How well do first-principles methods describe Cs2PO3F (Pnma)?

Volume. Calculations give 20.48 Å³/atom with PBEsol, 20.89 Å³/atom with r2SCAN and 22.2 Å³/atom with SevenNet-0 (machine-learned potential). Experiment gives 20.65 Å³/atom (100 K, diffraction) and 20.90 Å³/atom (240 K, diffraction).